Computed values

ZnTe in P6_3mc, #186, P = 4 GPa
functional: PBEsol
volume: 26.1 A^3/atom
experiment: ZnTe (F-43m) at ambient pressure: volume 28.22 Å³/atom (diffraction)

La3P2Se in Immm, #71
functional: PBEsol
volume: 26.9 A^3/atom

4H-ZnS, P = 2.5 GPa
functional: vdW-DF2
volume: 20.8 A^3/atom
experiment: ZnS (4-layer polytype, P63mc) at ambient pressure: volume 19.81 Å³/atom (diffraction)

SrMg2ZnGa in I4mm
functional: PET-OMAD-S (machine-learned potential)
volume: 23.5 A^3/atom

LaCo2B2 in I4/mmm, at 3 GPa
functional: PBEsol
volume: 12.6 A^3/atom

CrN in P-62m, #189
functional: PBEsol
volume: 8.6 A^3/atom
experiment: CrN (Fm-3m): volume 8.92 Å³/atom (diffraction)

KAgF6 in R-3m
functional: r²SCAN+D4
volume: 14.6 A^3/atom

Cs2Na2HgAs2 in R-3m, #166
functional: r2SCAN
volume: 38.4 A^3/atom

ZnRu2B2 in P4/mbm, #127
functional: AM05
volume: 10.1 A^3/atom

Cs2LiInF6 in P-3m1, #164
functional: PBEsol
volume: 18.2 A^3/atom

InGa4AlNP5 in Cm, #8
functional: PBEsol
volume: 19.3 A^3/atom

Zn2SnSiAs4 in I-4, #82
functional: PBEsol
volume: 23.1 A^3/atom

Cs2PtCl2Br2 in Pmm2, -1% biaxial strain in the (001) plane
functional: PET-OMAD-S (machine-learned potential)
volume: 37.5 A^3/atom

InAl2S3 in C2/m, #12
functional: HSE06+D3(BJ)
volume: 22.5 A^3/atom

CdZnS2 in Cm
functional: optB88-vdW
volume: 23.3 A^3/atom

Co2NiAl in P4/mmm, #123, P = 12 GPa
functional: revTPSS
volume: 10.5 A^3/atom